PBE+U predicts that CrFeTeO6 in P42nm has a largest spin moment on one atom of 4.320 μB. SevenNet-l3i5 (machine-learned potential) gives ordered YSc$_{0.5}$In$_{0.5}$N$_{2}$ in R3m (remark: without LO-TO splitting) a top optical phonon of 577 cm-1. In the lab, TiO2 (anatase, I41/amd) shows a smallest direct gap of 3.5 eV. GW (G0W0 from PBE) gives fluorite titanium(IV) oxide a calculated smallest direct gap of 3.002 eV. PET-OMAD-S (machine-learned potential) gives Pb$_{3}$C$_{2}$Ge in P3m1 an elastic constant C44 of 12.68 GPa. As measured, unstrained Te (P3121) has a volume of 33.94 Å³/atom (diffraction). PET-MAD-S 1.6 (machine-learned potential) gives tellurium in Pm$\bar{3}$m (-2% equibiaxial strain in (001)) a volume of 31.5 Å³/atom. PW91 predicts that Ag$_{2}$BiPO$_{6}$ in R3 (+2.4% strain applied along the [0001] axis) (remark: doubtful) has a density of states within about 0.2 eV of the Fermi level of 0.145 states/eV per atom. PET-OMat-S (machine-learned potential) gives the cesium lead tin iodide Cs$_{2}$PbSnI$_{6}$ in P4/m (-1.2% equibiaxial strain in (001)) a volume of 48.9 Å³/atom. PET-MAD-S 1.6 (machine-learned potential) gives the Nb-Mo-Pt-Al compound Nb$_{3}$Mo$_{3}$PtAl in Pmm2 (-1% strain applied along the [100] axis) a volume of 16.2 Å³/atom. LDA gives FeCo2Ni in C2/m (+3% uniaxial strain along [010]) a density of states within about 0.2 eV of the Fermi level of 1.113 states/eV per atom, a mean Fermi velocity of 2.541 10⁵ m/s, a spin polarisation near the Fermi level of -69.28 % and a largest spin moment on one atom of 2.628 μB. r2SCAN gives ordered Ta$_{0.75}$Nb$_{0.25}$N in C2/c a density of states within about 0.4 eV of the Fermi level of 0.146 states/eV per atom and an energy relative to the Imm2 order of -1.070 meV/atom. In experiments on unstrained Nb2O5 (C2/c), the volume is 11.91 Å³/atom (diffraction). r2SCAN predicts that Nb2O5 in Pmmn (+0.75% biaxial strain in the (010) plane) has a volume of 14.1 Å³/atom. r2SCAN+rVV10 predicts that the Th-Pd compound Th$_{2}$Pd in I4/mcm has a density of states within about 0.2 eV of the Fermi level of 0.984 states/eV per atom. PBE predicts that the potassium bismuth oxide KBiO$_{2}$ in R$\bar{3}$m (under 5 GPa) has a lattice constant a of 3.562 Å, a lattice constant c of 18.45 Å, a density of 6.883 g/cm³, a mean distance to the nearest neighbour of 2.501 Å, a shortest distance from O to its first shell of neighbours of 2.428 Å and a longest distance from O to its first shell of neighbours of 2.428 Å. PBE+D3(BJ) predicts that CdHgS2 in P3m1 (remark: without LO-TO splitting) has a top optical phonon of 286 cm-1. PBE+D3(BJ) gives CdMgTe2 in P3m1 a mean electron mass of 0.12 m_e. GW (G0W0 from PBE) gives TiSiO4 in Cmmm a calculated band gap of 2.79 eV. PBEsol gives GeSi$_{2}$O$_{6}$ in C2 (-3% strain applied along the [100] axis) a mean electron mass of 0.53 m_e. PBE0@PBE predicts that ordered GaSe$_{0.5}$S$_{0.5}$ in R3m (+3.38% shear deformation between [1$\bar{1}$00] and [0001]) has a calculated smallest direct gap of 2.500 eV. In the lab, unstrained Tl3AsSe3 (R3m) shows a volume of 28.50 Å³/atom (diffraction). PBE predicts that thallium arsenic selenide in R3m (-2% equibiaxial strain in (10$\bar{1}$0)) has a volume of 31.0 Å³/atom. PBEsol predicts that the Mn-Fe-Ni compound MnFe$_{2}$Ni$_{3}$ in Pmmm (+1.5% equibiaxial strain in (100)) has a calculated band gap of 0.00 eV. In the lab, unstrained In6WO12 (R-3) shows a volume of 12.19 Å³/atom (diffraction). CHGNet 0.3.0 (machine-learned potential) predicts that the indium tungsten oxide In$_{6}$WO$_{12}$ in R$\bar{3}$ (+1% strain applied along the [11$\bar{2}$0] axis) has a volume of 12.8 Å³/atom. MACE-MPA-0+D3(BJ) (machine-learned potential) predicts that the indium copper gallium oxide InCuGa$_{2}$O$_{4}$ in P$\bar{6}$m2 (+1.6% equibiaxial strain in (10$\bar{1}$0)) has a volume of 12.4 Å³/atom. r2SCAN gives InGa2Sb2As in Imm2 a volume of 28.7 Å³/atom. r2SCAN+D3(BJ) predicts that 1T-TiTe2 in P-3m1 (-1.6% biaxial strain in the (0001) plane) (remark: without LO-TO splitting) has a top optical phonon of 282 cm-1. LDA predicts that the Ni-Sn-Bi compound Ni$_{3}$Sn$_{2}$Bi$_{2}$ in C2/m has a density of states within about 0.2 eV of the Fermi level of 0.466 states/eV per atom. PBE+D3(BJ) gives Sn2Se3Te in P3m1 a density of states within about 0.2 eV of the Fermi level of 0.513 states/eV per atom. Measurements on unstrained CdIn2Te4 (I-4) find a band gap of 1.15 eV (indirect). HSE06 gives defect chalcopyrite CdIn2Te4 in I-4 (+1.6% uniaxial strain along [001], other dimensions held) a calculated band gap of 1.54 eV. PW91 gives the bismuth scandium aluminum oxide BiScAl$_{2}$O$_{6}$ in P2$_{1}$/c a calculated band gap of 1.83 eV. LDA gives ordered InSe$_{0.5}$S$_{0.5}$ in P2$_{1}$/m an energy of formation of -0.61 eV/atom. LDA gives ordered Cd$_{0.25}$Mg$_{0.5}$Zn$_{0.25}$S$_{0.75}$Se$_{0.25}$ in Cm (-2.4% equibiaxial strain in (001)) a calculated smallest direct gap of 1.868 eV. PBEsol predicts that ordered MnS$_{0.5}$Se$_{0.5}$ in R$\bar{3}$m (+2.4% equibiaxial strain in (11$\bar{2}$0)) (remark: not the ground state) has a density of states within about 0.2 eV of the Fermi level of 0.589 states/eV per atom, a mean Fermi velocity of 4.650 10⁵ m/s, a spin polarisation near the Fermi level of -15.46 %, a largest spin moment on one atom of 3.814 μB, an energy relative to the unstrained cell of 6.748 meV/atom and a mean in-plane stress, positive in tension of 2.786 GPa. PBEsol predicts that Mn3PdN in P-4m2 (on the lattice of Mn3AgN) has a density of states within about 0.4 eV of the Fermi level of 0.700 states/eV per atom and a largest spin moment on one atom of 3.268 μB.